Computed values

ZrSe2 (space group Pca21)
functional: PBEsol
volume: 22.5 Å³ per atom

FePt3Ni2 (space group P4/mmm)
functional: PBEsol
volume: 13.0 Å³ per atom

RuRh3 intermetallic (space group #221)
functional: PET-OMAD-S (machine-learned potential)
volume: 13.4 Å³ per atom

VNbSe4 (vanadium niobium selenide) (space group #14)
functional: PET-OMat-S (machine-learned potential)
volume: 21.2 Å³ per atom

Pb4C3Ge (space group #156)
functional: PET-MAD-S 1.6 (machine-learned potential)
volume: 21.9 Å³ per atom

Li4AgAuF10 (lithium silver gold fluoride) (space group #38)
functional: PBE
volume: 15.0 Å³ per atom

ordered CsI0.5Br0.5 (space group #123)
functional: PBE+D4
volume: 53.6 Å³ per atom

Al2InB3Sb3As3 (space group #8)
functional: PET-OMat-S (machine-learned potential)
volume: 22.0 Å³ per atom

WAl12 (space group Im-3)
functional: PET-OMAD-S (machine-learned potential)
volume: 16.5 Å³ per atom

TiCrN2 (space group P4/mmm)
functional: PET-OMat-S (machine-learned potential)
volume: 9.2 Å³ per atom

ordered Ga0.25Al0.75Sb (space group #6)
functional: PBEsol
volume: 29.1 Å³ per atom

wurtzite boron phosphide (space group #186)
functional: SevenNet-0+D3(BJ) (machine-learned potential)
volume: 11.4 Å³ per atom
lab value: BP (F-43m): volume 11.68 Å³/atom (diffraction)

Zn2SnSiO6 (space group R3)
functional: PBEsol
volume: 9.9 Å³ per atom

ferroelectric lithium niobate
functional: PET-OMAD-S (machine-learned potential)
volume: 10.5 Å³ per atom
lab value: volume 10.62 Å³/atom (293 K, diffraction)

VCr2Ta3C6 (vanadium chromium tantalum carbide) (space group #143)
functional: LDA
volume: 10.3 Å³ per atom

WNbO4 (tungsten niobium oxide) (space group #65)
functional: PBEsol
volume: 11.3 Å³ per atom

Rb2Cu2Ti2PN3 (space group #42)
functional: MACE-MPA-0 (machine-learned potential)
volume: 18.9 Å³ per atom

CsLaZnTe3 (cesium lanthanum zinc telluride) (space group #63)
functional: PBE
volume: 40.5 Å³ per atom
lab value: volume 37.97 Å³/atom (153 K, diffraction)

SrSnPb2 intermetallic (space group #123)
functional: PBE
volume: 31.2 Å³ per atom

TaSn2S3Se3 (space group #8)
functional: PBE+D3(BJ)
volume: 23.3 Å³ per atom

ZnAl2O4 spinel (space group Fd-3m)
functional: PBEsol
volume: 9.5 Å³ per atom
lab value: volume 9.44 Å³/atom (diffraction)

ordered CdS0.6Te0.4 (space group #119)
functional: Stillinger-Weber (force field)
volume: 28.2 Å³ per atom

orthorhombic nickel germanide (space group #62)
functional: PBEsol
volume: 13.1 Å³ per atom
lab value: volume 13.40 Å³/atom (diffraction)

indium monotelluride (space group #160)
functional: MACE-MPA-0+D3(BJ) (machine-learned potential)
volume: 35.2 Å³ per atom
lab value: InTe (Fm-3m): volume 29.22 Å³/atom (diffraction)